When Al4PSb3 (R3m) is calculated with TASK, the calculated band gap is 1.49 eV.
When ordered SrNiSn₀.₅Si₁.₅ (Cm) (uniaxial [100] strain of +1.5%, laterally clamped) is calculated with SG4, the calculated band gap is 0.00 eV.
When trilithium tantalate (Pmn2₁) (external pressure of 5 GPa) is calculated with GLLB-SC, the calculated band gap is 6.59 eV. As measured, Li3TaO4 (alloy, Fm-3m) at ambient pressure has a band gap of 4.65 eV.
We ran hybrid DFT (HSE06) on Hg2SiTe4 (I-42m) and found that its calculated band gap is 1.40 eV.
When SrBi₂O₄ (C2/m) is calculated with HSE06+D3(BJ), the calculated band gap is 3.70 eV.
When MgCu₂F₁₂ (P4̄m2) is calculated with optB88-vdW, the calculated band gap is 0.25 eV.
When ordered WS₁.₅Se₀.₅ (Cm) (+2.4% equibiaxial strain in (100), other strain components zero) is calculated with HSE06@PBE, the calculated band gap is 1.13 eV.
When PdCo₂Pt₅Ni₂ (P2/m) (+1% strain applied along the [100] axis) is calculated with hybrid DFT (HSE06), the calculated band gap is 0.00 eV.